Simulation summary

Task: estimate the r2SCAN meta-GGA result for LaPdZnSi2 [I-4m2].
Answer: density 6.691 g cm⁻³, average nearest-neighbor distance 2.609 angstrom, a-axis lattice constant 4.201 angstrom, cell parameter along the c axis 10.32 angstrom and mean distance d$_{avg}$ of the 5 nearest atoms from the Si site 2.490 angstrom

Q: What does GGA-PBEsol give for ordered Ba$_{0.5}$Sr$_{0.5}$N$_3$Cl [Pm]?
A: The ΔH$_f$ is -0.98 eV atom⁻¹.

Q: What does r2SCAN+D3(BJ) give for NbMo$_3$S$_2$Se$_6$ [P3m1] (remark: without LO-TO splitting)?
A: The highest phonon wavenumber at q = 0 (without LO–TO splitting) is 431 cm-1.

Task: estimate the r2SCAN meta-GGA result for ordered Cd$_{0.5}$Zn$_{0.5}$S [I$\bar{4}$2d].
Answer: average high-frequency dielectric constant 5.497 and orientationally averaged refractive index in the long-wavelength limit 2.345

Q: What does GGA-PBEsol give for TaRuAgNi [Pmmm] (remark: without LO-TO splitting)?
A: The highest phonon wavenumber at q = 0 (without LO–TO splitting) is 245 cm-1.

Q: What does r2SCAN meta-GGA give for PbGe$_3$Te$_8$ [P422]?
A: The density is 6.724 g cm⁻³, the average nearest-neighbor distance is 2.948 angstrom, the a-axis lattice constant is 6.813 angstrom, the cell parameter along the c axis is 7.693 angstrom, the average distance between Pb and its 8 nearest neighbours is 3.354 angstrom and the average distance between Ge and its 8 nearest neighbours is 3.209 angstrom.

Q: What does r2SCAN0 give for AlSeCl$_7$ [P1] (4 GPa)?
A: The computed E$_g$ (direct) is 5.015 eV.

Task: estimate the r2SCAN meta-GGA result for Nb$_2$WB$_6$ [R$\bar{3}$m].
Answer: cell volume per atom 9.1 A^3/atom

Q: What does HSE06 hybrid DFT give for LaCuZnAl$_2$ [I$\bar{4}$m2]?
A: The elastic constant C$_{33}$ is 126.2 GPa, the elastic constant C$_{44}$ is 39.59 GPa and the ν (Hill average) is 0.257.

Q: What does HSE06 hybrid DFT give for ordered Hf$_{0.5}$Zr$_{0.5}$In$_{0.5}$Al$_{0.5}$ [P4mm]?
A: The Debye temperature from elastic constants is 332.8 K.

Task: estimate the PET-MAD-S 1.6 (machine-learned potential) result for ordered TiS$_{1.5}$Se$_{0.5}$ [Pm] (remark: doubtful: it includes the strain energy of another functional's geometry).
Answer: ΔH$_f$ -1.48 eV atom⁻¹

Q: What does GGA-PBEsol give for ordered In$_{0.8}$Ga$_{0.2}$P$_{0.4}$Sb$_{0.6}$ [R3m] ((0001) biaxial strain, ε = +1%)?
A: The cell volume per atom is 30.0 A^3/atom.

Q: What does r2SCAN meta-GGA give for BeTe [F-43m] (+6.75% shear strain between [110] and [001])?
A: The computed band-gap energy is 1.97 eV.
Measurements on unstrained BeTe (zinc blende, F-43m) find a band gap of 2.8 eV (300 K, indirect, optical reflection).

Task: estimate the r2SCAN meta-GGA result for Hf2PdIn [P4/mmm].
Answer: electrical resistivity at 300 K 33.7 μΩ·cm

Task: estimate the HSE06 hybrid DFT result for Ge8SiC [Imm2].
Answer: ΔH$_f$ 0.29 eV atom⁻¹

Q: What does DFT-LDA give for RuCuAl2 [Fm-3m]?
A: The ΔH$_f$ is -0.44 eV atom⁻¹.

Q: What does PET-OMAD-S (machine-learned potential) give for elemental lead [Fm$\bar{3}$m]?
A: The cell volume per atom is 30.1 A^3/atom.
Experimentally, Pb (Fm-3m) has a volume of 30.32 Å³/atom (diffraction).

Q: What does HSE06 hybrid DFT give for Heusler ScCu$_2$In [Fm$\bar{3}$m] ((001) biaxial strain, ε = -2%) (remark: without LO-TO splitting)?
A: The highest phonon wavenumber at q = 0 (without LO–TO splitting) is 244 cm-1.

Q: What does r2SCAN meta-GGA give for MgY$_3$N [Pm$\bar{3}$m]?
A: The cell volume per atom is 23.2 A^3/atom.

Q: What does SOGGA give for Zn$_3$Ru [P6$_3$/mmc]?
A: The density of states within about 0.2 eV of the Fermi energy is 0.422 states/eV per atom.

Task: estimate the DFT-LDA result for BiSbTe$_2$Br$_2$ [Pm].
Answer: highest Gamma-point phonon wavenumber of the calculated cell 177.4 cm-1

Q: What does HSE06 hybrid DFT give for BaSr$_3$AsSe$_2$I [Pm]?
A: The cell volume per atom is 34.5 A^3/atom.

Q: What does GGA-PBEsol give for Lu$_3$Zr [Pm$\bar{3}$m]?
A: The density of states within about 0.2 eV of the Fermi energy is 1.292 states/eV per atom, the Voigt–Reuss–Hill shear modulus is 33.55 GPa, the polycrystalline Young's modulus (Hill) is 84.50 GPa, the elastic constant C$_{11}$ is 88.70 GPa, the elastic constant C$_{12}$ is 43.43 GPa and the elastic constant C$_{44}$ is 43.67 GPa.

Task: estimate the MS2 result for BaMg$_2$Cu$_2$ [I4/mmm].
Answer: density of states within about 0.2 eV of the Fermi energy 0.544 states/eV per atom